1. In2GaZnAu4Ba2 in C222, under biaxial strain of +1% in the (001) plane: DFT (r2SCAN) density of states within about 0.2 eV of the Fermi level 0.524 states/eV per atom, energy relative to the unstrained cell 0.708 meV/atom, mean in-plane stress, positive in tension 0.332 GPa
2. In2V3TaC2 in P3m1: hybrid DFT (HSE06) density of states within about 0.2 eV of the Fermi level 0.508 states/eV per atom
3. ScPt2Zn3 in P6/mmm, +1% biaxial strain in the (0001) plane: r2SCAN+D3(BJ) density of states within about 0.2 eV of the Fermi level 0.529 states/eV per atom, energy relative to the unstrained cell 2.486 meV/atom, mean in-plane stress, positive in tension 2.362 GPa
4. TiBiO3 in R-3c: vdW-DF-cx density of states within about 0.2 eV of the Fermi level 0.438 states/eV per atom
5. W2Ta3 in R-3m: SCAN density of states within about 0.2 eV of the Fermi level 0.832 states/eV per atom
6. V2CuTe4 in C2/m: DFT (r2SCAN) density of states within about 0.2 eV of the Fermi level 0.412 states/eV per atom, spin polarisation near the Fermi level 25.21 %, largest spin moment on one atom 2.093 μB
7. MoV2Te6 in C2/m, [010] axis strained uniaxially by -1.5%: DFT (r2SCAN) (remark: doubtful) density of states within about 0.2 eV of the Fermi level 0.359 states/eV per atom
8. Cu2AgPt in P4mm: WC density of states within about 0.2 eV of the Fermi level 0.346 states/eV per atom, mean Fermi velocity 8.034 10⁵ m/s
9. Ga4NP2Sb in P3m1, [1-100] axis strained uniaxially by +1%: DFT (r2SCAN) density of states within about 0.2 eV of the Fermi level 0.090 states/eV per atom, energy relative to the unstrained cell 0.349 meV/atom, uniaxial stress, positive in tension 0.670 GPa
10. hexagonal FeInO3 in P6_3/mmc, P = 3 GPa: DFT-PBEsol (remark: not the ground state) density of states within about 0.2 eV of the Fermi level 0.673 states/eV per atom, spin polarisation near the Fermi level -82.24 %, largest spin moment on one atom 2.276 μB
11. Ti2Nb in Fd-3m: mBEEF density of states within about 0.2 eV of the Fermi level 1.293 states/eV per atom, spin polarisation near the Fermi level -2.48 %, largest spin moment on one atom 0.776 μB
12. Er2SbO2 in I4/mmm: DFT (r2SCAN) density of states within about 0.2 eV of the Fermi level 0.194 states/eV per atom, spin polarisation near the Fermi level -36.84 %, largest spin moment on one atom 2.926 μB
13. TaRb2Cl6 in Fm-3m: v2-sregTM density of states within about 0.2 eV of the Fermi level 1.091 states/eV per atom
14. Rh2TaB4 in Immm, [001] axis strained uniaxially by +1.5%: optB88-vdW density of states within about 0.2 eV of the Fermi level 0.245 states/eV per atom, energy relative to the unstrained cell 2.599 meV/atom, uniaxial stress, positive in tension 5.799 GPa
15. Ta4Hf in C2/m: DFT-PBEsol density of states within about 0.2 eV of the Fermi level 1.475 states/eV per atom
16. ScHfB4 in P6/mmm: DFT (r2SCAN) density of states within about 0.2 eV of the Fermi level 0.209 states/eV per atom, Drude plasma energy (mean over directions) 5.530 eV, Drude plasma energy (in the basal plane) 5.550 eV, Drude plasma energy (along c) 5.489 eV, resistivity times mean free path, ρλ (mean over directions) 12.03 10⁻¹⁶ Ω m², resistivity times mean free path, ρλ (in the basal plane) 11.68 10⁻¹⁶ Ω m²
17. T′-CuLa2O4 in I4/mmm: DFT (LDA) density of states within about 0.2 eV of the Fermi level 0.181 states/eV per atom
18. orthorhombic MoB, under biaxial strain of +0.5% in the (010) plane: DFT (r2SCAN) density of states within about 0.2 eV of the Fermi level 0.423 states/eV per atom, mean Fermi velocity 6.068 10⁵ m/s, energy relative to the unstrained cell 0.966 meV/atom, mean in-plane stress, positive in tension 2.864 GPa
19. Heusler Ru2MnSb: optB86b-vdW+SOC density of states within about 0.2 eV of the Fermi level 0.663 states/eV per atom, largest spin moment on one atom 3.438 μB, largest orbital moment on one atom, in size 0.036 μB [expt.: ordered moment 4.4 μB (for Mn, neutron diffraction)]
20. Mo2V3 in R-3m: mBEEF density of states within about 0.2 eV of the Fermi level 0.792 states/eV per atom
21. In4NP2As in R3m, P = 6 GPa: v2-sregTM density of states within about 0.2 eV of the Fermi level 0.070 states/eV per atom
22. NiLa2Si in R3m, lattice parameters set to La2NiGa values: DFT (r2SCAN) density of states within about 0.2 eV of the Fermi level 0.681 states/eV per atom, mean Fermi velocity 2.610 10⁵ m/s, Drude plasma energy (mean over directions) 2.219 eV, Drude plasma energy (in the basal plane) 2.253 eV, Drude plasma energy (along c) 2.148 eV, resistivity times mean free path, ρλ (mean over directions) 32.49 10⁻¹⁶ Ω m²
23. GaBiSeTe2 in R-3m: rVV10 density of states within about 0.2 eV of the Fermi level 0.154 states/eV per atom
24. CoYLa in Immm, P = 8 GPa: hybrid DFT (HSE06) (remark: doubtful: the average over energy may be far from the value at the Fermi level itself, and can even change the other way) density of states within about 0.2 eV of the Fermi level 0.633 states/eV per atom